- SiSbAsO$_7$ (#173), at a pressure of 20 GPa: PBE volume 11.5 Å³/atom
- TiSnS$_3$Se (#156), ε$_{biax}$ = +0.8% in the (0001) plane: PBE+D3(BJ) volume 21.4 Å³/atom
- A15 Mo$_3$Ga, ε$_{biax}$ = +1.2% in the (110) plane: PET-OMAD-S (machine-learned potential) volume 15.0 Å³/atom [experimental value: unstrained Mo3Ga (Pm-3n): volume 15.05 Å³/atom (35 K, diffraction)]
- Ta$_4$NbN$_5$ (#38), ε$_{biax}$ = -1% in the (001) plane: PBEsol volume 10.5 Å³/atom
- SrPbO$_3$ (#156): MACE-MPA-0 (machine-learned potential) volume 15.6 Å³/atom [experimental value: SrPbO3 (Pnma): volume 14.54 Å³/atom (diffraction)]
- Mg4V2O9 (P-3c1): PET-MAD-S 1.6 (machine-learned potential) volume 9.9 Å³/atom
- ScBiAl$_2$O$_6$ (#121): LDA volume 9.8 Å³/atom
- La3Sc (Imm2), +2.4% uniaxial strain along [010]: BLYP volume 36.5 Å³/atom
- GeSi$_7$C$_8$ (#160), ε$_{biax}$ = +0.8% in the (0001) plane: r2SCAN+rVV10 volume 10.6 Å³/atom
- wurtzite BN, ε$_{biax}$ = +1.5% in the (10$\bar{1}$0) plane: PBEsol volume 6.0 Å³/atom [experimental value: unstrained BN (F-43m): volume 5.91 Å³/atom (diffraction)]
- hcp Mn, at a pressure of 6 GPa: MEAM (force field) volume 12.0 Å³/atom [experimental value: Mn (I-43m) at ambient pressure: volume 12.20 Å³/atom (diffraction)]
- Zr$_2$NTe (#25): RPBE volume 18.9 Å³/atom
- Mg$_2$GeSiO$_6$ (#9), uniaxial strain ∥ [010]: +1.2%: PBE volume 11.8 Å³/atom
- Hf5N5O2 (C2/m), -0.8% biaxial strain in the (001) plane: PBE volume 11.6 Å³/atom
- Ti$_2$GaAl (#65), uniaxial strain ∥ [010]: +0.75%: PBEsol volume 15.5 Å³/atom
- In2Cu (Fm-3m), at 20 GPa: PET-OMat-S (machine-learned potential) volume 17.6 Å³/atom
- B1 VC: RPBE volume 9.1 Å³/atom [experimental value: volume 9.14 Å³/atom (diffraction)]
- 1T-HfSe$_2$ (#164): LDA volume 23.3 Å³/atom
- TiSnSe$_4$ (#10), ε$_{biax}$ = -3% in the (100) plane: LDA volume 22.3 Å³/atom
- GeZrO$_4$ (#65), uniaxial strain ∥ [010]: +1%: PET-MAD-S 1.6 (machine-learned potential) volume 11.2 Å³/atom [experimental value: unstrained GeZrO4 (I41/a): volume 10.41 Å³/atom (diffraction)]
- fluorite-type CoSi$_2$, ε$_{biax}$ = -2.25% in the (111) plane: PET-OMAD-S (machine-learned potential) volume 12.2 Å³/atom [experimental value: unstrained CoSi2 (Fm-3m): volume 12.87 Å³/atom (diffraction)]
- pyrite PtP$_2$: PET-MAD-S 1.6 (machine-learned potential) volume 15.7 Å³/atom [experimental value: volume 15.40 Å³/atom (diffraction)]
- GeSb$_2$Te$_4$ (#166), uniaxial strain ∥ [1$\bar{1}$00]: -1%: LDA volume 28.7 Å³/atom
- Ni$_3$Ag$_3$Al$_2$ (#25), ε$_{biax}$ = -2% in the (001) plane: LDA volume 13.0 Å³/atom
- Pb2SnS2Se (Imm2): LDA volume 24.9 Å³/atom
- TiMo$_2$NbSi$_4$ (#25): WC volume 14.8 Å³/atom
- BaSrTi$_2$O$_6$ (#6): MACE-MPA-0 (machine-learned potential) volume 12.9 Å³/atom
- PdAu$_2$Cu (#156), at a pressure of 8 GPa: PBEsol volume 14.6 Å³/atom
- NbRuCN (#156): PBE volume 10.8 Å³/atom
- InGa$_2$Al$_2$P$_5$ (#44), ε$_{biax}$ = -3.6% in the (010) plane: vdW-DF-cx volume 20.8 Å³/atom
- SnGe (#119), uniaxial strain ∥ [110]: +2.4%: PBEsol volume 22.8 Å³/atom
- TiNbN2 (P3m1): PBE volume 12.7 Å³/atom